SnGeSb4Te8 (Cm) by PBE+D3(BJ) => min. Sn–1NN distance 2.977 angstrom, maximum distance from Sn to its first-shell neighbors 3.292 angstrom
diamond-cubic Ge (Fd-3m, No. 227) by DFT (PBE) => atomic volume 24 Å³ per atom; vs expt.: volume 22.63 Å³/atom (298 K, diffraction)
Ag6InSn (P4/mmm, No. 123), (001)-plane biaxial strain: +3% by DFT-LDA => calculated band gap 0.0 eV
YRu3Al2 (P6/mmm, No. 191) by MACE-MPA-0 (machine-learned potential) => heat of formation -0.4 eV atom⁻¹
LiGaTe2 (R-3m, No. 166) by PET-OMAD-S (machine-learned potential) => c44 22.64 GPa, VRH Poisson's ratio 0.278, longitudinal sound velocity vl (polycrystalline) 3.309 km/s, S-wave velocity of the polycrystalline material 1.835 km/s, θD from the mean sound velocity 211.6 K
InAl2N3 (P3m1, No. 156), +3% uniaxial deformation along [11-20] by PBE0 (remark: doubtful: it includes the strain energy of another functional's geometry) => energy relative to the unstrained structure 12.54 meV/atom
Bi2O2Te (I4/mmm, No. 139) by r2SCAN+D4 => atomic volume 20 Å³ per atom
MgZn5O6 (R3, No. 146) by DFT (PBEsol) (remark: doubtful) => static dielectric constant ε0 9
Mo6AlGa (Pm-3, No. 200) by DFT-LDA => D(E) averaged from about 0.2 eV below to about 0.2 eV above EF 0.422 states/eV per atom
Co2NiCu (Imm2) by EAM (force field) => Hill-averaged shear modulus GH 67.26 GPa, E_VRH 177.7 GPa, VRH Poisson's ratio 0.321, longitudinal sound velocity vl (polycrystalline) 5.369 km/s, S-wave velocity of the polycrystalline material 2.757 km/s, θD from the mean sound velocity 410.1 K
TiSnSi2O8 (Pmmn, No. 59) by DFT (PBE) => directional harmonic mean hole mass ⟨1/mh*⟩⁻¹ 1.644 mₑ, highest Γ-point phonon frequency of the simulation cell 829.2 cm⁻¹, total-energy difference E − E(ordered Immm) -3.794 meV/atom
normal spinel Mg2SnO4 (Fd-3m), at 2.5 GPa by DFT (PBEsol) (remark: without LO-TO splitting) => maximum zone-center phonon frequency (no LO-TO splitting) 714 cm⁻¹
ZrTiGe2 (R-3m, No. 166) by DFT-LDA => D(E) averaged from about 0.2 eV below to about 0.2 eV above EF 0.268 states/eV per atom
Sn2WMoS8 (Pmm2, No. 25) by DFT (PBE) => calculated band gap 0.0 eV
NbSiCSn (P3m1, No. 156) by optB86b-vdW (remark: doubtful: it includes the strain energy of another functional's geometry) => heat of formation 0.4 eV atom⁻¹
Cs2KMnF6 (I4/mmm, No. 139) by PBE+U => atomic volume 20 Å³ per atom